Simulation summary

rev-vdW-DF2 gives ZnSnSb2 (Fdd2) a volume of 33.1 A^3/atom.
PBEsol predicts that the Ti-Co-Cu-Al compound TiCoCuAl (Pmm2, No. 25) has a ΔHf of -0.22 eV atom⁻¹.
PBEsol gives the (1 1 0) surface of Hf6Al2CN (C2/m, No. 12) (12.7 Å thick) a surface energy σ of 2.52 J m⁻².
PET-OMat-S (machine-learned potential) gives the strontium calcium silicide SrCaSi (Pnma, No. 62) a volume of 30.4 A^3/atom. In experiments on it, the volume is 30.63 Å³/atom (diffraction).
r²SCAN+rVV10 predicts that the gold iodide AuI (P4_2/ncm, No. 138) has a theoretical band gap Eg of 1.48 eV.
PBEsol predicts that the (1 0 0) surface of BaSrHfZrO6 (I-4, No. 82) (5.9 Å thick) has a valence band maximum below the vacuum level of 4.99 eV.
PBEsol gives the hafnium titanium silicide HfTiSi2 (P2_1/m, No. 11) a ΔHf of -0.86 eV atom⁻¹.
RPBE predicts that t-ZrO2 has a theoretical band gap Eg of 4.12 eV. Experimentally, ZrO2 (P42/nmc) has a band gap of 5.8 eV (tetragonal).
LDA gives Cl replacing O in osmium oxide OsO3 (Pm-3m, No. 221) (1/24 substitution) (remark: doubtful) a density of electronic states g(E) within roughly 0.4 eV on either side of the Fermi level of 0.437 states/eV per atom.
PBE gives the (0001) surface of lutetium fluoride LuF3 (P-3c1, No. 165) (3.4 Å thick) a surface energy σ of 0.38 J m⁻².
HSE06@PBE predicts that a 2D slab of SnGeSe2 (P2_1/m, No. 11) (1L) has a theoretical Eg (direct) of 1.570 eV.
r²SCAN gives the titanium ruthenium oxide TiRuO4 (P-42_1m, No. 113) a unit-cell edge length a of 4.611 angstrom, a unit-cell edge length c of 5.912 angstrom, a crystallographic density Dx of 5.625 g/cm^3, a mean NN distance of 1.932 angstrom and a shortest interatomic distance of 1.932 angstrom.
PBE+D3(BJ) gives the hafnium titanium zirconium sulfide Hf2TiZrS8 (P2/m, No. 10) (remark: doubtful) an electron effective mass of 0.59 m0.
PBE0@PBE gives Pd replacing Hf in anatase HfO2 (I4_1/amd, No. 141) ((001)-oriented, in-plane biaxial strain of -0.5%, 1 of 10 sites doped) a theoretical ε(lowest unoccupied) − ε(highest occupied) of 4.330 eV.
PBE+D4 gives the (11-20) surface of rhombohedral BiAlO3 (R3c, No. 161) (5.4 Å thick) a theoretical band gap Eg of 2.32 eV.
PBE gives the (11-20) surface of gallium aluminum antimonide GaAlSb2 (R3m, No. 160) (4.4 Å thick) a surface energy σ of 0.41 J m⁻².